First-principles data

1. CaCdSn3O8 (Cm), using the SrCaSn3O8 cell parameters: B3LYP calculated energy band gap 3.6 eV
2. Au2SiS3 (Cmc21): DFT-PBEsol bulk elastic modulus 15 GPa
3. hexagonal ZrO: DFT (r2SCAN) atomic volume 13 Å³/atom; vs lab value: ZrO (Fm-3m): volume = 12.33 Å³/atom (diffraction)
4. gamma-TeO2, shear strain of +4.5% between the [010] and [001] directions: DFT-PBEsol (remark: without LO-TO splitting) ω_max(Γ) 778 cm^-1; vs lab value: unstrained TeO2 (alpha-TeO2 tetragonal, P41212): highest zone-centre phonon = 784 cm⁻¹ (single crystal, polarized Raman)
5. GaAlP2 (I-42d): DFT (r2SCAN) formation enthalpy -0.6 eV atom⁻¹
6. MgAl2Se4 (R-3m): r2SCAN+D3(BJ) atomic volume 24 Å³/atom
7. SrPdAuSi2 (I-4m2): DFT-PBEsol D(E) averaged from about 0.2 eV below to about 0.2 eV above EF 0.448 states/eV per atom, shear modulus (VRH average) 47.19 GPa, isotropic Young's modulus in the Voigt–Reuss–Hill (VRH) scheme 123.0 GPa, C11 170.1 GPa, C12 52.06 GPa, C13 80.92 GPa
8. CaAuZn2Sn (I4mm): DFT-PBEsol lowest optical-branch frequency at the BZ center (negative for an imaginary mode) 46.37 cm^-1, basal-plane resistivity due to electron-phonon scattering at 300 K 20.65 μΩ·cm, ρph(300 K) along c 15.71 μΩ·cm, λe-ph 0.608, conduction-electron mean free path at 300 K 6.401 nm
9. Sr2CaO3 (P-3m1), (0001) biaxial strain, ε = +1%: G0W0+BSE refractive index n at 589 nm with electron-hole interaction 1.957
10. Ti5Co (P4/mmm): PET-OMat-S (machine-learned potential) atomic volume 16 Å³/atom
11. BaCuZnIn (R3m): DFT-PBEsol atomic volume 25 Å³/atom
12. K2SnCd2Te4 (C2/m): PET-OMat-S (machine-learned potential) shear modulus (VRH average) 8.93 GPa, isotropic Young's modulus in the Voigt–Reuss–Hill (VRH) scheme 23.03 GPa, Poisson's ratio from the Hill-averaged bulk and shear moduli 0.289, longitudinal wave velocity of the polycrystalline aggregate 2.522 km s⁻¹, polycrystalline transverse sound velocity 1.373 km s⁻¹, Debye temperature derived from elastic moduli 137.7 K
13. BaLaZn2Si2 (P-3m1): DFT (r2SCAN) atomic volume 25 Å³/atom
14. BeCdSi2P4 (I-4): DFT (r2SCAN) electron effective mass m* 0.35 mₑ
15. Ge5Si2C (Cmm2), P = 4 GPa: PET-OMat-S (machine-learned potential) lowest optical-branch frequency at the BZ center (negative for an imaginary mode) 80.91 cm^-1
16. Li2MgI4 (Cmmm): DFT-PBEsol bulk elastic modulus 18 GPa
17. TaRuPt4 (F-43m): hybrid DFT (HSE06) calculated energy band gap 0.0 eV
18. ZnBiAsSe (R3m): MVS electron effective mass m* 0.44 mₑ
19. Ba2LaSbO6 (C2/m), using the Ba2LaBiO6 cell parameters: HSE06+BSE (remark: doubtful) binding energy E_bind of the lowest momentum-direct exciton 0.837 eV, refractive index n at 589 nm with electron-hole interaction 2.042
20. AuPS2 (Cm), +2.4% [001] uniaxial strain: r2SCAN+D3(BJ) strain energy 1.990 meV/atom, σ_uniaxial (tensile > 0) 1.242 GPa
21. HgZn3S3Se (R3m): Stillinger-Weber (force field) shear modulus (VRH average) 27.96 GPa, isotropic Young's modulus in the Voigt–Reuss–Hill (VRH) scheme 75.32 GPa, C11 123.7 GPa, C12 61.52 GPa, C13 60.41 GPa, C33 127.6 GPa
22. AgCuAl (I4mm): hybrid DFT (HSE06) (remark: without LO-TO splitting) ω_max(Γ) 244 cm^-1
23. AuCuZnAl (P4mm): DFT-PBEsol bulk elastic modulus 134 GPa
24. YHfAu4 (P4/mmm): DFT-PBEsol formation enthalpy -0.7 eV atom⁻¹
25. K2CdPbO4 (I-42m): DFT-PBEsol electron effective mass m* 0.37 mₑ
26. Ag2La2ON3 (Pm): SevenNet-l3i5 (machine-learned potential) shear modulus (VRH average) 22.35 GPa, isotropic Young's modulus in the Voigt–Reuss–Hill (VRH) scheme 61.38 GPa, Poisson's ratio from the Hill-averaged bulk and shear moduli 0.373, longitudinal wave velocity of the polycrystalline aggregate 3.871 km s⁻¹, polycrystalline transverse sound velocity 1.742 km s⁻¹, Debye temperature derived from elastic moduli 234.4 K
27. CoCrN2 (P63mc), using the CoMoN2 cell parameters: MS-PBEl D(E) averaged from about 0.2 eV below to about 0.2 eV above EF 0.350 states/eV per atom, spin polarisation of the electronic states near the Fermi level -26.80 %, largest on-site spin moment 2.244 μ_B
28. MgCN2 (P63/mmc): DFT-PBEsol bulk elastic modulus 104 GPa
29. CsCdTlF4 (I4mm): r2SCAN+D3(BJ) (remark: without LO-TO splitting) ω_max(Γ) 422 cm^-1
30. TiRuRhGe (F-43m): DFT-PBEsol D(E) averaged from about 0.2 eV below to about 0.2 eV above EF 1.264 states/eV per atom, avg. Fermi velocity vF 1.850 10⁵ m/s
31. SrMgZn2Si2 (P-3m1): DFT-PBEsol a-axis lattice constant 4.208 Å, unit-cell edge length c 7.619 Å, ρ_calc 4.247 g/cm^3, ⟨dNN⟩ 2.635 Å
32. Sn2SiS3Se3 (P3m1): HSE06+D3(BJ) C13 14.79 GPa, C33 42.21 GPa, C44 14.01 GPa, Poisson's ratio from the Hill-averaged bulk and shear moduli 0.240